Benchmark for chinleite-(Nd) (NaNd(SO4)2·H2O)

### Volume
| source | value | notes |
|---|---|---|
| r2SCAN meta-GGA | 12.06 Å³/atom | calculated |
| measured | 12.01 Å³/atom | 296 K, diffraction |